Pb6CdSTe6 in R3m, -0.75% equibiaxial strain in (0001) | r²SCAN | volume per atom: 32.3 Å³/atom
anatase-type SnO2 in I41/amd | r²SCAN | volume per atom: 13.6 Å³/atom [expt.: SnO2 (P42/mnm): volume 11.92 Å³/atom (diffraction)]